Task: estimate the HSE06 result for monoclinic O$_{6}$Ti$_{2}$Zr [C2/m].
Answer: volume 11.4 Å³/atom

Task: estimate the r2SCAN result for triclinic Bi$_{8}$La$_{10}$O$_{27}$ [P1].
Answer: volume 18.2 Å³/atom

Task: estimate the r2SCAN result for rhombohedral Ca$_{2}$MgPt$_{3}$ [R$\bar{3}$m].
Answer: volume 19.1 Å³/atom

Task: estimate the r2SCAN result for rhombohedral Ni$_{9}$ScU$_{2}$ [R3m].
Answer: volume 13.5 Å³/atom

Task: estimate the PBEsol result for cubic Al$_{2}$Hf$_{6}$N [Fm$\bar{3}$m].
Answer: volume 18.2 Å³/atom

Q: What does r²SCANh give for trigonal Cu$_{12}$O$_{16}$P$_{3}$Sb [P3m1]?
A: The volume is 11.8 Å³/atom.

Q: What does r2SCAN give for beta-Gd$_{2}$Mo$_{3}$O$_{12}$ [P$\bar{4}$2$_{1}$m]?
A: The volume is 17.4 Å³/atom.
When Gd2Mo3O12 (C2/c) is measured, the volume is 13.74 Å³/atom (300 K, diffraction).

Q: What does r2SCAN give for tetragonal Bi$_{2}$InPu [P4/mmm]?
A: The volume is 28.3 Å³/atom.

Task: estimate the r2SCAN result for cubic CuTa$_{26}$ [Im$\bar{3}$m] (non-spin-polarized).
Answer: volume 17.9 Å³/atom

Task: estimate the r²SCAN+rVV10 result for 1T-NbTe$_{2}$ [P$\bar{3}$m1] (non-spin-polarized).
Answer: volume 27.1 Å³/atom
Experimentally, NbTe2 (C2/m) has a volume of 26.20 Å³/atom (diffraction).

Task: estimate the r²SCAN+rVV10 result for cubic OsRhSc$_{2}$ [Fm$\bar{3}$m].
Answer: volume 16.3 Å³/atom

Q: What does r2SCAN give for L10 TiGa [P4/mmm]?
A: The volume is 15.4 Å³/atom.

Task: estimate the r²SCAN+rVV10 result for Cd2BeTe3 [Cmc21].
Answer: volume 29.9 Å³/atom

Task: estimate the r2SCAN result for hexagonal ordered Hg$_{0.2}$Cd$_{0.8}$S [P6$_{3}$mc] (non-spin-polarized).
Answer: volume 25.5 Å³/atom

Q: What does r2SCAN give for rhombohedral Ag$_{17}$HgPt$_{9}$ [R3m]?
A: The volume is 16.4 Å³/atom.

Task: estimate the r2SCAN result for tetragonal AgCuGa$_{2}$Se$_{4}$ [I$\bar{4}$].
Answer: volume 23.3 Å³/atom

Q: What does r2SCAN give for cubic AuIn$_{2}$Ni [Fm$\bar{3}$m]?
A: The volume is 17.6 Å³/atom.

Q: What does r²SCAN0 give for Ag8Bi7GaF32 [C2/m]?
A: The volume is 15.0 Å³/atom.

Q: What does r2SCAN give for hexagonal GaNdZn [P6$_{3}$mc]?
A: The volume is 21.7 Å³/atom.

Task: estimate the HSE06+D3 result for Cs2GeSe3 [C2/m].
Answer: volume 35.7 Å³/atom

Q: What does r2SCAN give for cubic Cr [Im$\bar{3}$m]?
A: The volume is 13.0 Å³/atom.
Experiment gives it a volume of 11.99 Å³/atom (diffraction).

Q: What does r2SCAN give for triclinic Bi$_{16}$O$_{56}$RuSn$_{15}$ [P$\bar{1}$]?
A: The volume is 13.8 Å³/atom.

Task: estimate the r²SCAN+rVV10 result for orthorhombic CuPbSe$_{3}$Tb [Pnma].
Answer: volume 23.9 Å³/atom

Q: What does r2SCAN give for Hf2TiN3 [P-3m1]?
A: The volume is 10.9 Å³/atom.

Q: What does r2SCAN give for orthorhombic O$_{8}$W$_{3}$ [Pbam]?
A: The volume is 12.5 Å³/atom.

Task: estimate the r2SCAN result for tetragonal ordered Cd$_{0.5}$Zn$_{0.5}$Te [I$\bar{4}$2d].
Answer: volume 31.9 Å³/atom

Q: What does r²SCAN+rVV10 give for rhombohedral InSbTe$_{3}$ [R3m]?
A: The volume is 32.3 Å³/atom.

Q: What does r²SCAN+U give for tetragonal Ba$_{3}$MnO$_{5}$ [I4/mcm]?
A: The volume is 17.3 Å³/atom.

Task: estimate the r²SCAN0 result for monoclinic Bi$_{11}$F$_{36}$Sb [C2] (non-spin-polarized).
Answer: volume 12.9 Å³/atom

Q: What does r2SCAN give for cubic ordered In$_{0.75}$Ga$_{0.25}$P [P$\bar{4}$3m]?
A: The volume is 24.3 Å³/atom.

Task: estimate the r2SCAN result for Hf2NbC3 [P-3m1].
Answer: volume 12.1 Å³/atom

Task: estimate the r2SCAN result for 6H-perovskite Ba$_{3}$Ir$_{2}$MgO$_{9}$.
Answer: volume 13.7 Å³/atom